DFT results

Ra2ZrSe4 (space group I4/mmm, tetragonal) by r²SCAN → V/N 32.9 Å³/atom
SrIBrF (space group I4/mmm, tetragonal) by r²SCAN → V/N 32.8 Å³/atom
Ba7Ca (space group Im-3m, cubic) by r²SCAN → V/N 61.7 Å³/atom
Na2BaH3Cl (space group I4mm) by rev-vdW-DF2 → V/N 19.9 Å³/atom
HfTiCl4 (space group P1, triclinic) by r²SCAN+D4 → V/N 22.4 Å³/atom
TlLuS2 (space group R-3m) by r²SCAN → V/N 25.1 Å³/atom
Mg3Ti5C2O4 (space group R-3m) by r²SCAN → V/N 10.9 Å³/atom
CsInTe2 (space group I-4m2, tetragonal) by r²SCAN+rVV10 → V/N 39.5 Å³/atom [experimental value: CsInTe2 (C2/c): volume 42.56 Å³/atom (293 K, diffraction)]
Nb2O3BrCl3 (space group Pna2_1, orthorhombic) by r²SCAN → V/N 24.9 Å³/atom
Cs2PbI2Cl2 (space group I4/mmm, tetragonal) by r²SCAN+rVV10 → V/N 42.9 Å³/atom
Lu2AsBr2 (space group P-3m1, trigonal) by rev-vdW-DF2 → V/N 26.4 Å³/atom
CsFe2As2 (space group I4/mmm, tetragonal) by PBEsol → V/N 20.9 Å³/atom
AuAlGeSe4 (space group Pc, monoclinic) by r²SCAN → V/N 26.0 Å³/atom
Sr2Au3Zn (space group Pmm2, orthorhombic) by r²SCAN+rVV10 → V/N 24.7 Å³/atom
IrSbS (space group Pmn2_1, orthorhombic) by r²SCAN → V/N 19.4 Å³/atom [experimental value: IrSbS (Pca21): volume 18.23 Å³/atom (diffraction)]
Na2ZrF6 (space group P-31m) by r²SCAN → V/N 13.8 Å³/atom [experimental value: Na2ZrF6 (P21/c): volume 13.34 Å³/atom (diffraction)]
KBr2Cl (space group C2/m) by r²SCAN+rVV10 → V/N 33.9 Å³/atom
tungsten(IV) telluride (space group P-6m2, hexagonal) by r²SCAN+D4 → V/N 28.5 Å³/atom
K2RuONI5 (space group Pnma, orthorhombic) by r²SCAN+rVV10 → V/N 32.6 Å³/atom
lutetium tetraboride (space group P4/mbm, tetragonal) by r²SCAN → V/N 9.8 Å³/atom
NaPaO3 (space group Pnma) by r²SCAN → V/N 14.5 Å³/atom
Rb2Au3 (space group Immm, orthorhombic) by r²SCAN+rVV10 → V/N 28.3 Å³/atom [experimental value: volume 28.51 Å³/atom (diffraction)]
Heusler Ni2HfAl by r²SCAN → V/N 13.8 Å³/atom
Mg2P2Se6 (space group P21/c) by r²SCAN+rVV10 → V/N 22.8 Å³/atom [experimental value: Mg2P2Se6 (R-3): volume 23.91 Å³/atom (diffraction)]